DFT results

Q: What does HSE06+SOC give for substitutional zinc on the lithium site (Zn_{Li}) (4-fold site) in ordered K0.4Li0.6I (space group C2/m, No. 12) (1-in-9 replacement)?
A: The calculated widest band gap in the vicinity of the Fermi level is 2.201 eV, the calculated E_LUMO − E_HOMO is 1.105 eV, the total magnetic moment per cell is 0.994 μ_B, the largest atomic spin magnetic moment is 0.321 μ_B and the magnitude of the largest atomic orbital magnetic moment is 0.005 μ_B.

Q: What does vdW-DF2 give for Ag4Bi3SbO4S4 (space group I4mm, No. 107) (remark: doubtful: it includes the strain energy of another functional's geometry)?
A: The heat of formation is -0.58 eV per atom.

Q: What does HSE06+D3(BJ) give for substitutional sulfur on the selenium site (S_{Se}) in 1T-vanadium diselenide (1-in-18 replacement) (remark: doubtful: the cells may differ in a second way, such as a distortion that only some of them made, so their differences needn't come from the stated change)?
A: The density of states within about 0.4 eV of the Fermi energy is 0.184 states/eV per atom, the spin polarisation of the electronic states near the Fermi level is 28.71 %, the total magnetic moment per cell is 10.3 μ_B and the largest atomic spin magnetic moment is 1.448 μ_B.

Q: What does WC give for La2Cu3ZnSn4 (space group P-4m2, No. 115)?
A: The average volume per atom is 21.2 Å^3/atom.

Q: What does HSE06 give for substitutional silicon on the germanium site (Si_{Ge}) (5-fold site) in orthorhombic CaGe2O5 (1-in-8 replacement)?
A: The calculated widest band gap in the vicinity of the Fermi level is 4.907 eV and the calculated E_LUMO − E_HOMO is 4.907 eV.

Q: What does r2SCAN give for a Cd2Hg2ZnS5(010) slab (space group Cm, No. 8) (8.1 Å slab)?
A: The calculated minimum vertical band gap is 1.658 eV.

Task: estimate the PBEsol result for a ScAuCuGa(110) slab (space group F-43m, No. 216) (8.9 Å slab).
Answer: surface energy σ 1.33 J/m²

Task: estimate the PBEsol result for a nickel(111) slab (8.0 Å slab).
Answer: total magnetic moment per atom 0.65 μ_B/atom

Task: estimate the r²SCAN-L result for the neutral tin vacancy (V_{Sn}) in Zr4NiSn (space group P4/mcc, No. 124) (24-atom supercell, elemental reference states) (remark: doubtful: it includes the strain energy of another functional's geometry).
Answer: formation energy 1.83 eV

Task: estimate the LDA result for Sc5BiTe4 (space group C2/m, No. 12).
Answer: density of states within about 0.4 eV of the Fermi energy 0.750 states/eV per atom

Task: estimate the r2SCAN result for BaZnSn2 (space group Cmcm, No. 63).
Answer: calculated bandgap 0.00 eV

Task: estimate the PBEsol result for a LaBrI2(010) slab (space group P21/m, No. 11) (11.4 Å slab).
Answer: VBM depth below vacuum 5.87 eV

Task: estimate the r2SCAN result for the neutral germanium vacancy (V_{Ge}) in Cr4InGeC2 (space group P-6m2, No. 187) (simulation box of 32 atoms).
Answer: density of states within about 0.4 eV of the Fermi energy 0.720 states/eV per atom, spin polarisation of the electronic states near the Fermi level 50.45 %, total magnetic moment per cell 33.98 μ_B and largest atomic spin magnetic moment 2.244 μ_B

Q: What does r²SCAN+SOC give for a TaAuAl(100) slab (space group P4/nmm, No. 129) (8.5 Å slab)?
A: The calculated bandgap is 0.00 eV.

Task: estimate the HSE06 result for H substituting for O in Bi4Si3O12 (space group I-43d) (1 in 24).
Answer: calculated widest band gap in the vicinity of the Fermi level 2.883 eV, calculated E_LUMO − E_HOMO 1.682 eV, total magnetic moment per cell 1 μ_B and largest atomic spin magnetic moment 0.182 μ_B
As measured, undoped Bi4Si3O12 (I-43d) has an optical gap of 4.35 eV (single crystal, transmission cut-off wavelength).

Q: What does r2SCAN give for Hg2Mg5CdTe8 (space group Pm, No. 6)?
A: The heat of formation is -0.77 eV per atom.

Task: estimate the HSE06 result for a V5Mo4Rh(110) slab (space group P4/mmm, No. 123) (8.6 Å slab) (remark: doubtful: it includes the strain energy of another functional's geometry).
Answer: surface energy σ 2.90 J/m²

Q: What does HSE06 give for a two-dimensional crystal of yttrium bromide?
A: The VBM depth below vacuum is 8.43 eV.

Q: What does LDA give for a neutral In vacancy in InGaAl2N4 (space group I-42m) (40-atom cell)?
A: The total magnetic moment per cell is 3 μ_B and the largest atomic spin magnetic moment is 0.668 μ_B.

Task: estimate the PBEsol result for the (001) surface of V3Zn2N (space group P4132) (6.5 Å film).
Answer: calculated bandgap 0.00 eV

Task: estimate the r2SCAN result for Ti substituting for Mn in L12 MnPt3 (space group Pm-3m) (1 in 8) (remark: doubtful).
Answer: density of states within about 0.4 eV of the Fermi energy 0.657 states/eV per atom

Q: What does rev-vdW-DF2 give for substitutional gallium on the aluminum site (Ga_{Al}) (site 5 of 5) in CoPtNi3Al5 (space group P4mm, No. 99) (1-in-20 replacement)?
A: The density of states within about 0.4 eV of the Fermi energy is 0.462 states/eV per atom.

Task: estimate the LDA result for Sb substituting for Pt (6-fold site) in Pt3Se4 (space group I41/amd) (1 in 12).
Answer: density of states within about 0.4 eV of the Fermi energy 0.391 states/eV per atom

Task: estimate the BEEF-vdW result for the (100) surface of LaRh4In6 (space group I-42m) (10.3 Å film).
Answer: density of states within about 0.2 eV of the Fermi energy 0.717 states/eV per atom